Calculated properties

crystal; space group; case; theory; remark; result; experimental value
silicon(IV) oxide; #139; -1% [100] uniaxial strain; r2SCAN meta-GGA; -; cell volume per atom 17.4 Å3/atom; unstrained SiO2 (P3121): volume = 12.62 Å³/atom (diffraction)
SiPb; #221; -; DFT (PBE); -; electronic density of states near the Fermi level (within about 0.2 eV) 0.589 states/eV per atom; -
Ti3NiSi4; #26; (001) plane strained biaxially by -0.5%; DFT (PBE); -; "unit-cell edge length a 3.629 Å; cell parameter along the b axis 9.568 Å; c 6.595 Å; density 4.564 g/cm³; nearest-neighbor distance averaged over all atoms 2.437 Å; minimum distance from Si to its nearest neighbors 2.376 Å"; -
MgZnSe2; #8; -; DFT (PBE); -; average electron effective mass 0.15 m_e; -
SrCaO2; #123; -; GW (G0W0@PBE); -; calculated direct band gap 5.345 eV; -
bismuth antimonide; #160; +4.5% [0001] uniaxial strain; SCAN; -; lowest zone-centre optic mode frequency (negative when imaginary) 84.10 cm^-1; -
RuCo2NiSi8; #160; -; DFT (PBE); -; E_f -0.39 eV/atom; -
MgZnGe2O6; R3; +2% biaxial strain in the (0001) plane; DFT (PBEsol); -; "energy relative to the unstrained structure 9.797 meV/atom; mean in-plane stress (negative in compression) 8.229 GPa"; -
Ga2TeS; R-3m; -; PET-MAD-S 1.6 (machine-learned potential); without LO-TO splitting; maximum zone-center phonon frequency (no LO-TO splitting) 180 cm^-1; -
SiC2O6; #21; -; SevenNet-0+D3(BJ) (machine-learned potential); -; E_f -1.44 eV/atom; -
zirconium disulphide; #29; -; r2SCAN meta-GGA; -; calculated direct band gap 1.458 eV; -
Cd3SeTe2; P63mc; -; PBE0@PBE; -; calculated energy gap 1.60 eV; -
monoclinic ZrO2; P21/c; -1.5% biaxial strain in the (001) plane; DFT (PBE); -; cell volume per atom 11.8 Å3/atom; unstrained ZrO2 (P21/c): volume = 11.70 Å³/atom (diffraction)
NaBiZr2O6; #146; (10-10) plane strained biaxially by +1%; DFT (PBEsol); -; "lowest zone-centre optic mode frequency (negative when imaginary) 108.5 cm^-1; ⟨ε∞⟩ 5.229; long-wavelength index of refraction (isotropic average) 2.287"; -
β-trisilicon tetranitride; -; (0001) plane strained biaxially by -0.75%; mBJ; -; calculated energy gap 5.60 eV; unstrained Si3N4 (amorphous): band gap = 5.0 eV (stoichiometric)
InAlPAs; Pmm2; on the lattice of InGaPAs; DFT (PBEsol); -; "VRH shear modulus G 34.89 GPa; Hill Young's modulus EH 89.88 GPa; polycrystalline Poisson's ratio ν (Hill average) 0.288; longitudinal wave speed cL in a polycrystal 5.225 km s⁻¹; transverse elastic wave velocity in the polycrystal 2.851 km s⁻¹"; -
NbMo2TaS8; P-6m2; at 4 GPa; r2SCAN+D3(BJ); -; "unit-cell edge length a 3.213 Å; c 23.47 Å; density 5.718 g/cm³; nearest-neighbor distance averaged over all atoms 2.419 Å; minimum distance from S to its nearest neighbors 2.403 Å; maximum distance from S to its first-shell neighbors 2.436 Å"; -
CdZn2Sc2O6; #160; -; DFT (PBE); doubtful: it includes the strain energy of another functional's geometry; E_f -2.31 eV/atom; -
MoReS4; #8; -; DFT-LDA; doubtful: it includes the strain energy of another functional's geometry; E_f -0.80 eV/atom; -
Cd3SSeTe; #1; ordered Cm structure with 71% unlike-atom pairs; HSE06@PBE; -; calculated energy gap 1.27 eV; -
KBiHf2O6; #38; (001) plane strained biaxially by +1.6%; DFT (PBE); doubtful; average electron effective mass 1.16 m_e; -
NbW2MoSe8; #25; +1% [001] uniaxial strain; rev-vdW-DF2; -; cell volume per atom 21.0 Å3/atom; -
Ru3Cu; #25; -; DFT (PBE); -; "electronic density of states near the Fermi level (within about 0.2 eV) 1.242 states/eV per atom; average electron speed at the Fermi level 2.798 10⁵ m/s"; -
Cd2SSe; #156; (0001) plane strained biaxially by -1.2%; DFT (PBE); -; calculated direct band gap 0.648 eV; -
AlB3N4; P-43m; -; DFT (PBE); -; E_f -0.91 eV/atom; -
NaScSn2O6; #12; -; DFT (PBE); -; "density 4.493 g/cm³; nearest-neighbor distance averaged over all atoms 2.042 Å; unit-cell edge length a 10.82 Å; cell parameter along the b axis 5.620 Å; c 5.416 Å; cell angle beta (conventional cell) 115.8 deg"; -
body-centered cubic elemental rubidium; -; -; PET-OMAD-S (machine-learned potential); -; "elastic modulus C11 4.36 GPa; elastic modulus C12 4.27 GPa; elastic modulus C44 1.75 GPa"; C11 = 2.96 GPa (cubic, single crystal, 170 K), C12 = 2.5 GPa (bcc, 298 K), C44 = 1.71 GPa (cubic, single crystal, 170 K)
ZrTi2CoSi4; #6; -; revPBE; -; electronic density of states near the Fermi level (within about 0.2 eV) 0.647 states/eV per atom; -
NbCoSi; #189; -; SCAN; -; calculated energy gap 0.00 eV; -
InB5N3P3; #38; -; r2SCAN meta-GGA; doubtful: it includes the strain energy of another functional's geometry; E_f 0.02 eV/atom; -
Cs2ClBr; #123; -; DFT (PBEsol); -; reciprocal of the direction-averaged inverse hole effective mass 1.017 m_e; -
Ta2Cr2CN3; #12; -; DFT (PBEsol); -; "density 11.55 g/cm³; nearest-neighbor distance averaged over all atoms 2.062 Å; unit-cell edge length a 11.60 Å; cell parameter along the b axis 2.885 Å; c 4.896 Å; cell angle beta (conventional cell) 114.1 deg"; -